Simulation summary

Q: What does PBE give for MgCd2PAs (space group P3m1) (+3.6% axial strain along [11-20] at fixed cross-section)?
A: The elastic strain energy is 7.217 meV per atom and the σ_uniaxial (tensile > 0) is 2.803 GPa.

Task: estimate the PBE result for cesium hexabromostannate (space group Fm-3m).
Answer: average volume per atom 40 Å³/atom

Q: What does PBEsol give for YScGa2N4 (space group R-3m)?
A: The density ρ is 6.171 g cm⁻³, the mean NN distance is 2.207 Å, the a-axis length is 3.175 Å, the unit-cell parameter c is 60.92 Å and the mean bond length between the Ga site and its 6 nearest neighbours is 2.181 Å.

Q: What does PET-OMat-S (machine-learned potential) give for KMgSb (space group P4/nmm) (remark: without LO-TO splitting)?
A: The highest Γ-point phonon frequency is 257 cm^-1.

Experimentally, LaAlO3 (R-3c) has a bulk modulus of 190 GPa.
Task: estimate the PBE+D3 result for lanthanum aluminate (space group Imma) (remark: doubtful: the cell is unstable against strain in DFT).
Answer: bulk modulus K 182 GPa

Task: estimate the PBE result for CoBi2GeO6 (space group R3) (biaxially strained by -2.25% in the (0001) plane).
Answer: density of states within about 0.2 eV of the Fermi energy 0.629 states/eV per atom, spin polarization near the Fermi level -99.92 % and max. atomic spin moment ms 2.480 Bohr magnetons

Task: estimate the LDA result for ordered PbS0.5Se0.5 (space group P4/mmm).
Answer: average volume per atom 26 Å³/atom

Q: What does r2SCAN+rVV10 give for iron phosphorus trisulfide (space group C2/m) (biaxially strained by +2.25% in the (001) plane)?
A: The net magnetization is 0.8 μ_B/atom.